We ran r2SCAN on Mg6AgIn (P4/mmm, tetragonal) and found that its DOS near E_F (about ±0.4 eV) is 0.370 states/eV per atom.
When the (001) surface of GeO2 (Pa-3) (4.8 Å film) is calculated with LDA, the ionization energy is 7.74 eV.
When the CdMgTe2(11-20) surface (P3m1, trigonal) (6.9 Å thick layer) is calculated with r2SCAN, the surface formation energy is 0.32 J m-2.
We ran PET-OMat-S (machine-learned potential) on AgCuS2 (P21/c, monoclinic) (remark: doubtful: it relaxed to a cell whose proportions differ from the given one's by over 8%) and found that its formation enthalpy is -0.06 eV atom⁻¹.
We ran LDA on the (11-20) surface of HfC (P63mc) (9.5 Å film) (remark: doubtful: it includes the strain energy of another functional's geometry) and found that its surface formation energy is 2.42 J m-2. Experimentally, HfC (phase not stated) has a mean surface energy of 2.13 J/m² (1723 K, multiphase equilibrium).
When the (110) surface of zinc-blende InP (F-43m) (16.9 Å film) is calculated with PBEsol+D3, the ionization energy is 5.12 eV. In experiments on it, the ionisation energy is 5.77 eV (single crystal, (110) face, 1x1 surface).
When the bcc W(111) surface (12.9 Å thick layer) is calculated with PBE, the average nearest-neighbor distance ⟨d_NN⟩ is 2.646 Å, the vertical distance between the film's topmost and bottommost nuclei is 11.44 Å and the shortest interatomic distance d_min is 2.509 Å.
We ran optB88-vdW on an atomically thin sheet of WMoSe4 (Pmma, orthorhombic) (2L) and found that its conduction band minimum below the vacuum level is 4.05 eV.
We ran PBE on the arsenopyrite FeAsS(001) surface (7.9 Å thick layer) (remark: doubtful) and found that its WF is 4.60 eV.
We ran r2SCAN+rVV10 on the ε-FeSi-type NiSi(001) surface (11.2 Å thick layer) and found that its DOS near E_F (about ±0.2 eV) is 0.316 states/eV per atom.
We ran PBE on the PbTe(110) surface (Fm-3m, cubic) (18.1 Å thick layer) and found that its conduction band minimum below the vacuum level is 3.98 eV. When PbTe (Fm-3m) is measured, the electron affinity is 4.6 eV (photoemission).
We ran HSE06@PBE on the CdZnSeTe(11-20) surface (R3m, rhombohedral) (8.6 Å thick layer) and found that its calculated band gap is 2.25 eV.
We ran PBEsol on a thin film exposing the (10-10) face of CrTe (~10 Å thick) and found that its WF is 4.56 eV.
When the neutral N vacancy (VN) in willemite-II Si3N4 (calculated in a cell of 28 atoms) is calculated with LDA, the total spin magnetic moment of the cell is 1 μB and the largest single-site spin moment (m_max) is 0.045 μB.
When the Li2ZnSi3(11-20) surface (P3m1, trigonal) (8.1 Å thick layer) is calculated with PBE, the average nearest-neighbor distance ⟨d_NN⟩ is 2.485 Å, the vertical distance between the film's topmost and bottommost nuclei is 6.526 Å and the shortest interatomic distance d_min is 2.335 Å.
When a neutral N self-interstitial (N_i) in YSc3AlN5 (R3m, rhombohedral) (30 atoms per supercell, pure elements as reference) is calculated with PBE, the E_form is 2.83 eV.
We ran r2SCAN on Cl substituting for C in Nb2CN (P-6m2) (1 in 12) and found that its unit-cell edge length a is 3.013 Å, its c is 5.768 Å, its average of the 6 shortest interatomic distances from the doping site is 2.379 Å and its lattice volume change on a per-atom basis is 1.459 %.
We ran revPBE on an atomically thin sheet of Ga2TeSe and found that its calculated band gap is 1.37 eV.
When W substituting for Mo in MoAlB MAB phase (Cmcm) (25% W) is calculated with PBEsol, the DOS near E_F (about ±0.4 eV) is 0.220 states/eV per atom.
When the GePb2(100) surface (I-4m2, tetragonal) (7.0 Å thick layer) is calculated with PET-OMAD-S (machine-learned potential), the surface formation energy is 0.43 J m-2.
When a Na-on-Zr substitution (NaZr) in Hf3ZrC4 (Pmmm, orthorhombic) (1 out of 4) is calculated with PET-MAD-S 1.6 (machine-learned potential), the ΔE_sub is 6.53 eV.
We ran PBE+D3 on a neutral Se-on-Te antisite (SeTe) (next to 1 Bi and 2 In) in a sheet of Bi2InSbTe3Se3 (20 atoms per supercell, pure elements as reference) (remark: doubtful: it includes the strain energy of another functional's geometry) and found that its E_form is -0.28 eV.
We ran PBE on the (110) surface of B2 FeRh (Pm-3m) (8.5 Å film) and found that its WF is 4.78 eV.
When the neutral Rb vacancy (VRb) (site 1 of 2) in Rb2CaSnCl6 (R3, rhombohedral) (calculated in a cell of 30 atoms) is calculated with r2SCAN, the total spin magnetic moment of the cell is 1 μB and the largest single-site spin moment (m_max) is 0.319 μB.
When ZrRuNiSi2 (I-4m2, tetragonal) is calculated with SevenNet-0 (machine-learned potential), the volume per atom is 14.8 A^3/atom.
When the neutral Se vacancy (VSe) in PbZnSeTe (R3m, rhombohedral) (calculated in a cell of 28 atoms) is calculated with PBE+D3(BJ), the average outward breathing displacement of the defect's nearest neighbours is -0.542 Å and the maximum atomic displacement in the host lattice is 1.504 Å.
We ran MACE-MPA-0 (machine-learned potential) on Nb4TaVC2N4 (Cm, monoclinic) and found that its shear modulus (VRH average) is 122.2 GPa, its E_Hill is 327.1 GPa, its maximum zone-centre phonon frequency ω_max of the modelled cell is 566.2 1/cm, its mixing enthalpy with respect to Amm2 Nb2VCN2 and Amm2 Nb2TaCN2 is 6.393 meV per atom, its Poisson's ratio (Voigt–Reuss–Hill average) is 0.338 and its polycrystalline longitudinal sound velocity is 7.566 km s⁻¹.
We ran PET-OMat-S (machine-learned potential) on A15 Nb3Ga (Pm-3n, cubic) and found that its volume per atom is 17.5 A^3/atom. In experiments on Nb3Ga (Pm-3n), the volume is 17.21 Å³/atom (diffraction).
We ran PBEsol on the Ti3Nb(100) surface (I4/mmm, tetragonal) (7.8 Å thick layer) and found that its DOS near E_F (about ±0.2 eV) is 1.861 states/eV per atom.
We ran HSE06 on an atomically thin sheet of Nb2O5 and found that its calculated widest DOS gap near the Fermi level E_F is 4.348 eV and its calculated highest occupied to lowest unoccupied eigenvalue gap is 4.348 eV.
We ran PBEsol on In2Ga2AlP5 (R3m, rhombohedral) and found that its volume per atom is 22.2 A^3/atom.
When a thin film exposing the (100) face of TiSi (approximately 13 Å thick, with Cu on the outermost Si sites) is calculated with PBEsol, the WF is 3.12 eV.